Calculated properties

formula	space group	case	functional	remark	result	lab value
La2AsSe	P4/mmm	-	SevenNet-0 (machine-learned potential)	-	min. optical phonon freq. at Γ (imag. as negative) 53.58 cm^-1	-
YbMg2Sb2	P-3m1	-	rVV10	-	V/N 28.9 Å³ per atom	volume 28.24 Å³/atom (diffraction)
AlIn3O6	R3	-	r2SCAN+rVV10	doubtful	hole effective mass (harmonic mean over directions) 2.687 m₀	-
SrIn2H2	P-3m1	-	PET-OMAD-S (machine-learned potential)	-	V/N 18.7 Å³ per atom	-
Hf2Au3	P4/nmm	-	HSE06 hybrid DFT	-	V/N 18.8 Å³ per atom	-
CuAlSTe	Cc	+2% (001) biaxial strain	HSE06 hybrid DFT	-	calculated energy band gap 2.40 eV	-
MgZrNi4	F-43m	-	LAK	doubtful: it includes the strain energy of another functional's geometry	ΔE_f -0.28 eV/atom	-
B-type Sc2O3	-	uniaxial strain ∥ [001]: -1.5%	r2SCAN meta-GGA	-	largest O–ligand distance in the first coordination shell 2.510 Å; mean transverse strain ε_trans 0.446 %	-
Au6Bi3Te2Se	Cm	-	r2SCAN meta-GGA	-	min. optical phonon freq. at Γ (imag. as negative) 23.40 cm^-1	-
Ca4SnTe5	I4/mmm	-	MACE-MPA-0 (machine-learned potential)	-	arithmetic mean of the Voigt and Reuss shear moduli 23.19 GPa; VRH-averaged elastic modulus E 57.22 GPa; second-order elastic constant C11 65.91 GPa; second-order elastic constant C12 28.50 GPa; second-order elastic constant C13 12.84 GPa; second-order elastic constant C33 81.91 GPa	-
Ba2P	I4/mmm	-	HSE06 hybrid DFT	-	ΔE_f -0.85 eV/atom	-
Sr3SSe2	P-3m1	uniaxial strain ∥ [1-100]: -0.5%	HISS	-	calculated direct band gap 4.091 eV; strain energy 0.163 meV atom⁻¹; uniaxial tensile stress (negative in compression) -0.354 GPa	-
Cs2OsO2F4	C2/m	uniaxial strain ∥ [001]: -1.2%	SevenNet-l3i5 (machine-learned potential)	-	V/N 19.9 Å³ per atom	-
ordered In0.5Al0.5P	P-4m2	+3% biaxial (001) strain at constant perpendicular cell length	GGA-PBEsol	-	strain energy 20.38 meV atom⁻¹; average of the two in-plane principal stresses (tension taken as positive) 4.521 GPa	-
LuSi2NbO8	I-4	-	r2SCAN meta-GGA	doubtful	effective mass of electrons 5.83 m₀	-
ordered SrMg0.5Zn0.5	P4/mmm	-	PET-OMat-S (machine-learned potential)	-	arithmetic mean of the Voigt and Reuss shear moduli 13.68 GPa; VRH-averaged elastic modulus E 33.99 GPa; second-order elastic constant C11 36.16 GPa; second-order elastic constant C12 13.83 GPa; second-order elastic constant C13 16.54 GPa; second-order elastic constant C33 31.65 GPa	-